First-principles data

Compound & Space group & System & Method & Remark & Result & experiment \\
\hline
tetragonal MoW$_3$ & P4/mmm, No. 123 & - & r2SCAN meta-GGA & - & density 16.97 g/cm^3; mean NN distance 2.739 Å; length of lattice vector a 3.162 Å; length of lattice vector c 6.336 Å; mean distance d$_{avg}$ of the 8 nearest atoms from the Mo site 2.737 Å & - \\
monoclinic Li$_2$SrI$_4$ & C2/m, No. 12 & - & HSE06 hybrid DFT & - & density 3.604 g/cm^3; mean NN distance 2.829 Å; length of lattice vector a 15.22 Å; b-axis length 4.806 Å; length of lattice vector c 7.855 Å; ∠(a, c) of the conventional cell 102.5 ° & - \\
Tl2ZrCl4IBr & Cm & - & r2SCAN meta-GGA & - & density 4.869 g/cm^3; mean NN distance 2.727 Å; length of lattice vector a 13.17 Å; b-axis length 7.182 Å; ∠(a, c) of the conventional cell 123.5 °; average distance between each Br atom and its closest neighbour 2.634 Å & - \\
rhombohedral TaWTiC$_3$ & R3, No. 146 & - & r2SCAN meta-GGA & - & density 11.41 g/cm^3; mean NN distance 2.189 Å; length of lattice vector a 5.181 Å; length of lattice vector c 8.424 Å; mean distance d$_{avg}$ of the 6 nearest atoms from the Ti site 2.239 Å & - \\
cubic MgAu$_4$Sn & F$\bar{4}$3m, No. 216 & - & r2SCAN meta-GGA & - & density 12.98 g/cm^3; mean NN distance 2.915 Å; length of lattice vector a 7.809 Å; Au–neighbour distance averaged over the 6 closest atoms 2.761 Å & - \\
rhombohedral Zn$_5$SSe$_2$Te$_2$ & R3m, No. 160 & - & DFT (PBEsol) & - & density 5.370 g/cm^3; mean NN distance 2.443 Å; length of lattice vector a 4.072 Å; length of lattice vector c 49.87 Å; mean distance d$_{avg}$ of the 4 nearest atoms from the Zn site 2.497 Å & - \\
rhombohedral Zr$_3$SnSe$_8$ & R$\bar{3}$m, No. 166 & - & r2SCAN+D3(BJ) & - & density 5.378 g/cm^3; mean NN distance 2.698 Å; length of lattice vector a 7.620 Å; length of lattice vector c 18.87 Å; Sn–neighbour distance averaged over the 6 closest atoms 2.718 Å; Zr–neighbour distance averaged over the 6 closest atoms 2.696 Å & - \\
cubic Y$_6$Al$_2$C & Fm$\bar{3}$m, No. 225 & - & r2SCAN meta-GGA & - & density 4.357 g/cm^3; mean NN distance 2.618 Å; length of lattice vector a 9.704 Å; mean distance d$_{avg}$ of the 6 nearest atoms from the C site 2.386 Å & - \\
Co2GaBiO6 & R3 & - & r2SCAN meta-GGA & not the ground state & density 7.696 g/cm^3; mean NN distance 1.957 Å; length of lattice vector a 5.158 Å; length of lattice vector c 13.84 Å; mean distance d$_{avg}$ of the 6 nearest atoms from the Co site 2.001 Å & - \\
trigonal CaCd$_7$O$_8$ & P3m1, No. 156 & - & DFT (PBEsol) & - & density 6.124 g/cm^3; mean NN distance 2.184 Å; length of lattice vector a 7.292 Å; length of lattice vector c 5.623 Å; mean distance d$_{avg}$ of the 4 nearest atoms from the Cd site 2.191 Å & - \\
RbN3 & R-3m & - & HSE06 hybrid DFT & - & density 2.202 g/cm^3; mean NN distance 1.640 Å; length of lattice vector a 4.478 Å; length of lattice vector c 16.60 Å; mean distance d$_{avg}$ of the 6 nearest atoms from the Rb site 3.037 Å & RbN3 (tetragonal F5_2, I4/mcm): density = 2.787 g/cm³ \\
orthorhombic In$_6$PAs$_4$Sb & Pmm2, No. 25 & - & r2SCAN meta-GGA & - & density 5.432 g/cm^3; mean NN distance 2.648 Å; length of lattice vector a 4.354 Å; b-axis length 4.354 Å; length of lattice vector c 18.41 Å; mean distance d$_{avg}$ of the 4 nearest atoms from the In site 2.664 Å & - \\
orthorhombic Li$_2$SiS$_3$ & Cmc2$_1$, No. 36 & - & r2SCAN meta-GGA & - & density 1.954 g/cm^3; mean NN distance 2.207 Å; length of lattice vector a 11.62 Å; b-axis length 6.760 Å; length of lattice vector c 5.976 Å; mean distance d$_{avg}$ of the 4 nearest atoms from the Li site 2.450 Å & density = 1.97 g/cm³ (equilibrium orthorhombic, calculated from lattice parameters), a = 11.664, b = 6.735, c = 5.926 Å (300 K, powder X-ray diffraction, on the paper's own axes) \\
A15 Nb3Si & Pm-3n & +1% biaxial strain in the (001) plane & r2SCAN meta-GGA & - & density 7.597 g/cm^3; mean NN distance 2.616 Å; distance from silicon to the closest atom in its first coordination shell 2.845 Å; longest Si bond length in the first coordination shell 2.872 Å; (001) out-of-plane strain -0.784 % & unstrained Nb3Si (Ti3P type, P42/n): density = 7.53 g/cm³ \\
monoclinic K$_2$Cd$_2$OSe$_2$ & C2/m, No. 12 & - & HSE06 hybrid DFT & - & density 4.374 g/cm^3; mean NN distance 2.489 Å; length of lattice vector a 13.16 Å; b-axis length 4.237 Å; length of lattice vector c 7.612 Å; ∠(a, c) of the conventional cell 121.4 ° & - \\
orthorhombic Mg$_3$CdO$_4$ & Imm2, No. 44 & - & DFT (PBEsol) & - & density 4.233 g/cm^3; mean NN distance 2.049 Å; length of lattice vector a 3.574 Å; b-axis length 8.734 Å; length of lattice vector c 6.266 Å; mean distance d$_{avg}$ of the 5 nearest atoms from the Cd site 2.213 Å & - \\